Calculated properties

Calculations on rhombohedral BiInRb₂Cl₆ (#146) (lattice fixed to that of K₂InBiCl₆) with HSE06 yield a theoretical minimum direct band gap of 2.659 eV. Calculations on monoclinic ZrCdSi₂O₇ (#5) (-4.5% [100] uniaxial strain) with evGW@r2SCAN yield a theoretical minimum direct band gap of 6.928 eV. With HSE06, we obtain for Bi2Se3 (P31c) (+2% biaxial strain in the (10-10) plane, other dimensions held) a theoretical minimum direct band gap of 1.558 eV and a harmonic mean of the directional hole effective masses of 1.392 mₑ. When unstrained Bi2Se3 (R-3m) is measured, the hole mass is 0.12 m_e. When unstrained Bi2Se3 (rhombohedral tetradymite, R-3m) is measured, the band gap is 0.22 eV (10 K, luminescence). Calculations on rhombohedral CdUO₄ (#166) with PBEsol+D3(BJ) yield a theoretical minimum direct band gap of 2.223 eV. Calculations on C4H10N2O4 (P212121) (-1.5% biaxial strain in the (001) plane) with r2SCAN+D3(BJ)-ATM yield a theoretical minimum direct band gap of 5.389 eV. As measured, unstrained C4H10N2O4 (P212121) has an optical gap of 5.1 eV (single crystal, UV-vis absorbance and diffuse reflectance edge). With GW (G0W0@PBEsol), we obtain for rhombohedral S ((112̄0)-plane biaxial strain: -2.25%) a theoretical minimum direct band gap of 3.768 eV and an optical transition energy (median) of 7.729 eV. With HSE06+D3, we obtain for monoclinic NS₃F (#7) a theoretical minimum direct band gap of 3.189 eV. With DD-RSH-CAM, we obtain for CH4N2Se (Pnma) a theoretical minimum direct band gap of 6.007 eV. With PBE0, we obtain for orthorhombic Al₂Ga₂ZnMgO₈ (#44) ((001)-plane biaxial strain: -1%) a theoretical minimum direct band gap of 6.227 eV and an optical transition energy (median) of 14.26 eV. Calculations on monoclinic In₂YbO₄ (#12) (sheared by +1.5% between the [0001] and [11̄00] axes) with mTASK (remark: 4f levels left out) yield a theoretical minimum direct band gap of 1.939 eV. With HSEsol, we obtain for rhombohedral In₄HgP₄Te (#160) a theoretical minimum direct band gap of 0.234 eV. With r²SCAN, we obtain for triclinic SnInCuTeSe₃ (#1) (-1.2% [010] uniaxial strain) a theoretical minimum direct band gap of 0.547 eV. Calculations on Ba4Sb2S (I4/mmm) with r2SCAN+SOC yield a theoretical minimum direct band gap of 0.934 eV. With HSE06, we obtain for tetragonal SnCa₄Te₅ (#139) (at 4.5 gigapascals) a theoretical minimum direct band gap of 0.783 eV. Calculations on rhombohedral BiLiO₃ (#161) (lattice fixed to that of LiNbO₃) with evGW@r2SCAN yield a theoretical minimum direct band gap of 2.738 eV. Experimentally, unstrained BiLiO3 (Pccn) has an optical gap of 1.8 eV (diffuse reflectance). With GLLB-SC, we obtain for orthorhombic BaSiO₃ (#19) a theoretical minimum direct band gap of 8.777 eV.